First-principles data

CdAsP (I212121)
functional: HSE
average volume per atom: 23.9 Å³/atom

PbAs2Te4 (C2/m)
functional: the RPA on the rivals' mixture (on r²SCAN's orbitals)
E_RPA(compound) − E_RPA(competing phases): 56 meV per atom

Ba9Cd4Sb8Te (Pbam)
functional: r²SCAN+rVV10
ΔEf: -1.14 eV per atom

TeSe2 (C2), carriers: holes, per-atom: 0.1
functional: r²SCAN
superconducting Tc at 0.1 holes/atom (r2SCAN): 1.2 K
anisotropic Tc at a doping of 0.1 holes per atom (r2SCAN): 1.3 K
r2SCAN electron-phonon coupling constant λ at a doping of 0.1 holes per atom: 0.53
logarithmic average phonon frequency ω_log at 0.1 holes per atom in r2SCAN: 7.8 meV

K2NaInBi2 (Ibam)
functional: r²SCAN+rVV10
magnetic moment per atom: 0.00 μB per atom

Ho3Ni2TaO9 (P21/c)
functional: r²SCAN+U
remark: 4f levels left out
calculated direct gap Eg^dir: 3.20 eV

Mg7Ti9N16 (R-3m), double counting: fixed, bands: r2scan, kelvin: 600, wavelength: 5000
functional: r²SCAN+DMFT at 600 K with no U on the anions and a fixed double counting
energy gap of the paramagnetic phase in the DMFT optical-response calculation: 0.0 eV
reflectivity at 5000 nm (DMFT): 88 %
optical absorption coefficient α at λ = 5000 nm (DMFT): 24.7 per μm
∫σ_DMFT(ω)dω/∫σ_band(ω)dω for ħω below 0.5 eV: 92 %
α_sol (flat metal surface, DMFT): 69 %
visible light transmittance of a 10 nm metal film (DMFT): 52 %

Ca3YO4 (C2/m), (001) surface plane
functional: r²SCAN
work function φ: 3.12 eV

Mg3Ta3Au4 (P4/mmm), spin-orbit: if heavy
functional: the bands' velocities (r²SCAN, with PBEsol's spin-orbit correction)
plasma frequency (r2SCAN, with any SOC correction): 4.84 eV

AgZnGaS3 (Cm)
functional: r²SCAN
ΔEf: -0.73 eV per atom

Pb2HfSe4 (Pbam), temperature: 300
functional: derived from AMSET without the carriers' screening of phonons (r²SCAN's bands fitted to HSE06's, with spin-orbit coupling), and from the phonons' Boltzmann equation (r²SCAN+rVV10)
dimensionless figure of merit at 900 K, optimised over electron concentration, with the phonon thermal conductivity scaled from 300 K: 1.24

GaV(BO3)2 (R-3), temperature: 300
functional: Boltzmann equation in r²SCAN
mean relative phonon linewidth at room temperature (BTE, r2SCAN): 0.87 %
coherence fraction κC/(κP + κC) at room temperature from r2SCAN BTE calculations: 1.62 %

Sc2BiS (R-3m)
functional: r²SCAN
shear modulus G: 48 GPa
Young modulus: 120 GPa

Li3TaSb8O16 (C222)
functional: r²SCAN+rVV10
magnetic moment per atom: 0.00 μB per atom

RuAl3 (I4/mmm), (103) surface plane
functional: r²SCAN
surface energy γ: 1.41 J m-2

Nb11VO12 (I4/mmm)
functional: r²SCAN+U
magnetic moment per atom: 0.07 μB per atom

orthorhombic InS (Pnnm), carriers: holes, level: amset-hse06, length: 16, thickness: 5, oxide: 1, gates: 2, supply: 0.7, off: -8
functional: HSE
pMOS SS: 69 mV per decade
PMOS DIBL: 49 mV/V
channel hole mobility in the transport direction: 94.2 cm²/(V s)
Fröhlich scattering rate of holes in the channel: 57.3 per ps

pyrite-type CdSe2
functional: AMSET without the carriers' screening of phonons (r²SCAN's bands fitted to HSE06's, with spin-orbit coupling)
AMSET thermopower at n = 10¹⁹ cm⁻³ and T = 600 K: -459 uV/K
electron POP scattering rate at 600 K (undoped crystal): 192.6 per ps
polar optical phonon (POP) fraction of intrinsic electron scattering at 600 K: 90 %

Bi2GeS4 (R-3m)
functional: Meep, on r²SCAN+D4 with the gap of HSE06
wire-grid PER at 365 nm: 48.5 dB
pass-axis transmittance of the wire grid at 365 nm: 58 %

FeIr2 (Immm)
functional: r²SCAN
volumetric mass density: 17.97 g/cm^3
E_compound − E_competing phases: 97 meV per atom
E_coh per atom: 6.35 eV per atom
density of states at the Fermi energy: 0.95 per eV per atom

AlSb, temperature: 300, mass of: Al, mass: 50.0
functional: Boltzmann equation in r²SCAN+rVV10, with Al's mass set to 50
wave-like tunneling fraction of the lattice thermal conductivity at room temperature from the Boltzmann transport equation in r2SCAN with the mass of one element altered: 0.53 %
Γ_4ph/Γ_total of heat-carrying phonons at room temperature (r2SCAN, BTE, mass of one element changed): 26.8 %
mean free path above which phonons carry half of the heat at room temperature (Boltzmann transport equation, r²SCAN, altered mass for one element): 1077 nm
lattice thermal conductivity along the a axis at room temperature from the Boltzmann transport equation in r2SCAN with the atomic mass of one element changed: 59.68 W/m-K
b-axis lattice thermal conductivity at room temperature (BTE, r2SCAN) with the atomic mass of one element changed: 59.68 W/m-K
c-axis lattice thermal conductivity at room temperature from the Boltzmann transport equation in r2SCAN with the atomic mass of one element altered: 59.68 W/m-K

columbite-type ZnV2O6
functional: r²SCAN
incompressibility: 161 GPa
experimental value: ZnV2O6 (monoclinic ambient phase, C2/m): bulk modulus = 129 GPa (300 K, high-pressure synchrotron powder XRD)

ScBeB2 (Cmcm)
functional: r²SCAN
ΔEf: -0.64 eV per atom

SiSF8 (R3)
functional: r²SCAN+rVV10
incompressibility: 5 GPa

TaC (P63/mmc), (10-11) surface plane
functional: r²SCAN
surface energy γ: 2.99 J m-2
experimental value: TaC (phase not stated): mean surface energy = 1.29 J/m² (1373 K)

MgMnF6 (R-3)
functional: r²SCAN+U
calculated direct gap Eg^dir: 3.56 eV

K3GeBS5 (P-1)
functional: HSE
calculated bandgap: 3.71 eV

LiMo2N3 (P63/mcm)
functional: a learned potential, on a structure that the potential relaxed and DFT didn't
MLIP-relaxed volume (no DFT relaxation): 9.26 Å³/atom
formation energy from a machine-learning potential on its own relaxed structure without DFT relaxation: -0.635 eV per atom
energy relative to competing phases from a machine-learning potential, on a geometry optimized with the potential but not with DFT: -95 meV per atom

LiY3ZnAs4 (R3m)
functional: r²SCAN+rVV10
shear modulus G: 54 GPa
Young modulus: 132 GPa

LaBiO4 (C2/c)
functional: HSE
calculated direct gap Eg^dir: 2.73 eV
volumetric mass density: 7.74 g/cm^3
E_compound − E_competing phases: 36 meV per atom

ZnWO4 (P2/c)
functional: r²SCANh
average volume per atom: 10.9 Å³/atom
experimental value: volume = 11.07 Å³/atom (293 K, diffraction)

DyThNi4 (Pmmm)
functional: r²SCAN
remark: 4f moments left out; the magnetic order is undecided
highest magnetic moment on any atom: 0.26 μ_B
μ_0M_s: 0.00 T
magnitude of the spin polarization at the Fermi level: 0.00 %
energy of the lowest non-ferromagnetic order relative to the ferromagnetic state: -2 meV per magnetic atom